Simulation summary

[r2SCAN+D3(BJ)] In5N2P3 [R3m], (11-20) surface, 7.8 Å film: electron affinity = 4.50 eV
[r2SCAN] YCI, neutral Y-on-I antisite in a sheet, 24-atom cell, from the pure elements (remark: doubtful: it includes the strain energy of another functional's geometry): formation energy = 4.83 eV
[PET-OMat-S (machine-learned potential)] TiNiGe2 [Pmn21, no. 31], (100)-oriented surface, film thickness 3.9 Å: surface energy = 1.04 J/m2
[PBEsol] MgZn2O3 [P3m1, no. 156], neutral Zn self-interstitial (Zn_i), supercell size: 36 atoms: computed widest gap near the Fermi level = 0.904 eV, computed gap between filled and empty levels = 0.904 eV [experiment: MgZn2O3 (alloy, P63mc): band gap = 3.99 eV (film, optical transmission)]
[PBE+D3(BJ)] HfZrS3Se [P3m1, no. 156]: lattice constant a = 3.650 Å, lattice constant c = 11.62 Å
[rev-vdW-DF2] SnPtSe4 [P-3m1, no. 164], neutral Sn-on-Se antisite defect (SnSe) (next to 3 Pt), 24-atom cell, μi = μi(pure element) (remark: doubtful: it includes the strain energy of another functional's geometry): formation energy = 0.69 eV
[LDA] 1T-titanium diselenide [P-3m1, no. 164], nanosheet, 1-layer-thick film: work function = 5.53 eV
[SCAN] LiCoAs [P4/nmm] (remark: doubtful): density of states within about 0.4 eV of the Fermi level = 0.518 states/eV per atom
[HSE06] MgInAlO4 [R3m, no. 160], neutral vacancy on the Al sublattice (VAl), supercell size: 28 atoms: computed widest gap near the Fermi level = 2.190 eV, computed gap between filled and empty levels = 0.000 eV, net spin moment of the cell = 3 μB, largest spin moment on one atom = 0.655 μB
[MACE-MPA-0 (machine-learned potential)] Ga2CO [P3m1, no. 156], (11-20)-oriented surface, film thickness 8.3 Å: surface energy = 0.75 J/m2
[PBE] NbWO4, thin (010)-oriented layer, t_film ≈ 11 Å, surface ∥ parent {110}_tet: density of states within about 0.2 eV of the Fermi level = 0.479 states/eV per atom
[PBEsol] cadmium germanium arsenide, thin (110)-oriented layer, approximately 8 Å thick, indexed in the ordered unit cell, with Bi on the outermost As sites: mean distance to the nearest neighbour = 2.503 Å, height between the outermost atoms = 8.048 Å, distance from a replaced site to the nearest atom of the rest of the film = 2.621 Å
[LDA] PtCoAl [I4mm, no. 107], (100)-oriented surface, film thickness 4.1 Å: density of states within about 0.2 eV of the Fermi level = 1.126 states/eV per atom, spin polarisation near the Fermi level = -54.57 %, largest spin moment on one atom = 1.715 μB
[PBE] SrPtSi [P213, no. 198], (001)-oriented surface, film thickness 13.1 Å: mean distance to the nearest neighbour = 2.601 Å, distance between the film's outermost nuclei = 11.67 Å, shortest distance between two atoms = 2.299 Å
[vdW-DF] scheelite-type yttrium arsenate [I41/a, no. 88], (001)-oriented surface, film thickness 8.4 Å: ionization potential = 7.24 eV
[PBE0@PBE] phenacite-type germanium nitride, (0001)-oriented surface, film thickness 7.8 Å: electron affinity = 4.56 eV
[LDA] Co3PdSi4 [R3, no. 146], Si-site Ga (GaSi) (next to 6 Co, 1 Pd and 6 Si), doped with 25% gallium (remark: doubtful: the average over energy may be far from the value at the Fermi level itself, and can even change the other way): density of states within about 0.4 eV of the Fermi level = 0.348 states/eV per atom
[PBEsol] Sc2YGaN4 [Pmmm, no. 47]: hole mass (harmonic mean over directions) = 0.347 m_e
[PBEsol] TaGe2 [P6222]: volume = 15.8 Å³/atom [experiment: volume = 15.79 Å³/atom (diffraction)]
[PBE+D3] Ga5P2AsSb2 [Cm, no. 8], neutral vacancy on the P sublattice (VP) (site 1 of 2), supercell size: 30 atoms: computed gap between filled and empty levels = 0.000 eV
[PBEsol] WMoC [P21212, no. 18], neutral vacancy on the C sublattice (VC) (next to 4 Mo and 2 W), supercell size: 24 atoms: density of states within about 0.4 eV of the Fermi level = 0.528 states/eV per atom
[SevenNet-l3i5 (machine-learned potential)] IrCoSi2 [P21, no. 4], (001)-oriented surface, film thickness 9.2 Å: surface energy = 1.16 J/m2
[PET-OMat-S (machine-learned potential)] copper indium sulfide [P3m1, no. 156], (11-20)-oriented surface, film thickness 5.9 Å: surface energy = 0.32 J/m2
[PBEsol] ordered Ge0.5Si0.5O2 [C2221, no. 20], neutral Ge self-interstitial (Ge_i), supercell size: 24 atoms: largest shift of a host atom = 0.845 Å